DFT results

With HSE06, we obtain for Ba2Cr2F2OSe2 (space group No. 139) (remark: not the ground state; doubtful) a calculated band gap of 1.14 eV. Calculations on PtSe4Sn (space group No. 10) with HSE06 yield a calculated band gap of 0.00 eV. Calculations on F4Pd (space group No. 43) (+0.8% biaxial strain in the (001) plane) with LDA yield a calculated band gap of 0.79 eV. Calculations on PtZnGe4N4 (space group P42/mcm) with HSE06 yield a calculated band gap of 2.61 eV. Calculations on PdGa (space group Pnma) (on the lattice of PdSn) with PBEsol yield a calculated band gap of 0.00 eV. With GW (G0W0 from HSE06), we obtain for SrInF5 (space group P-1) a calculated band gap of 8.02 eV. Calculations on AuTiZr (space group No. 74) (on the lattice of ZrTiIr) with LDA yield a calculated band gap of 0.00 eV. Calculations on CaClI (space group No. 12) (at 1 GPa) with rVV10 yield a calculated band gap of 3.81 eV. With PBEsol, we obtain for LaMo2N6Y (space group No. 38) a calculated band gap of 0.85 eV. Calculations on Li2S3Si (space group No. 36) with GW (G0W0 from HSE06) yield a calculated band gap of 5.19 eV. With PBEsol+D3, we obtain for MgOF (space group C2/m) a calculated band gap of 3.73 eV. Calculations on Cd6Se7Zn (space group No. 160) with BEEF-vdW yield a calculated band gap of 0.63 eV. Calculations on NbPt3VZn (space group No. 139) with r2SCAN yield a calculated band gap of 0.00 eV. With HSE06, we obtain for orthorhombic NiGe (space group Pnma) (+2% uniaxial strain along [001], other dimensions held) a calculated band gap of 0.00 eV. With r²SCAN+SOC, we obtain for GeLiZn (space group No. 216) a calculated band gap of 0.00 eV. Calculations on TiFeIrZn (space group F-43m) with MS-B86bl yield a calculated band gap of 0.00 eV. With HSE06, we obtain for BrFOSn2 (space group No. 67) (+5.4% shear strain between [010] and [001]) a calculated band gap of 2.46 eV. Calculations on Ti4Pt4Ge3Si (space group Amm2) with HSE06 yield a calculated band gap of 1.66 eV. Calculations on Ta2NbRu (space group P4/mmm) (-0.75% biaxial strain in the (100) plane) with LDA yield a calculated band gap of 0.00 eV. With HSE06, we obtain for Hf2InN (space group No. 194) (+3% biaxial strain in the (11-20) plane, other dimensions held) a calculated band gap of 0.00 eV. In the lab, unstrained TaGe2 (C40, P6222) shows a band gap of 0 eV (a metal, no gap). With EV93, we obtain for TaGe2 (space group P6222) (+0.75% shear strain between [0001] and [1-100]) a calculated band gap of 0.00 eV. Experiment gives unstrained Al4C3 (R-3m) a band gap of 2.3 eV (single crystal, optical absorption). With HSE06, we obtain for rhombohedral Al4C3 (+5.4% shear strain between [0001] and [11-20]) a calculated band gap of 2.02 eV. Calculations on HfO6Sc2Sr (space group No. 148) with HSE06 yield a calculated band gap of 6.19 eV. With HSE06, we obtain for CuGaGe2O6 (space group No. 146) (on the lattice of CuGaSn2O6) (remark: doubtful) a calculated band gap of 0.21 eV.